DFT results

Pt$_2$NiSi$_3$ (platinum nickel silicide) (R3m) | r²SCAN | volume: 15 Å^3/atom
C$_2$H$_2$BClF$_3$N (P$\bar{1}$), pressurized to 0.5 GPa | rVV10 | volume: 12 Å^3/atom; vs experiment: C2H2BClF3N (P-1) at ambient pressure: volume 12.98 Å³/atom (173 K, diffraction)
Mo-Al compound MoAl$_4$ (I4/m) | PBEsol | volume: 15 Å^3/atom
PtB$_2$SiO$_6$ (R$\bar{3}$) | r²SCAN | volume: 9 Å^3/atom
GeSb$_2$Se$_2$Te$_2$ (R$\bar{3}$m), pressurized to 0.5 GPa | PBEsol | volume: 26 Å^3/atom
Ca-Au-In compound CaAu$_4$In$_2$ (I4/mmm), (100)-plane biaxial strain: -3% | PBEsol | volume: 20 Å^3/atom
Mg-Pt-Ir compound Mg$_2$Pt$_9$Ir (P4/mmm) | r²SCAN | volume: 15 Å^3/atom
Co3CuMg2 (P3m1), at 4.5 GPa | PBEsol | volume: 12 Å^3/atom